First-principles data

Calculations on a neutral Fe-on-Bi antisite (site 1 of 2) in LaBi2FeO6 (R3) (30-atom cell) with DFT (PBEsol) yield a total spin magnetic moment of the cell of 20 μB and a maximum atom-resolved spin moment of 3.941 μB.
With DFT (PBEsol), we obtain for Ni3Cu3Sn2 (Pmm2) a unit-cell edge length a of 4.271 Å, a cell parameter along the b axis of 5.339 Å and a c of 4.565 Å.
Calculations on zinc blende HfC with DFT-LDA yield a calculated bandgap of 0.20 eV.
Measurements on SnSSe (alloy, P-3m1) find a band gap of 1.59 eV (nanostructure, diffuse reflectance). Calculations on Cl_Se in SnSSe (P3̄m1, trigonal) ((0001) biaxial strain ε_∥ = -0.8% (ordered-cell indexing), 1 of 8 sublattice sites) with PBE+D3(BJ) yield a calculated width of the largest electronic gap close to E_F of 0.523 eV and a calculated E_gap (HOMO-LUMO) of 0.000 eV.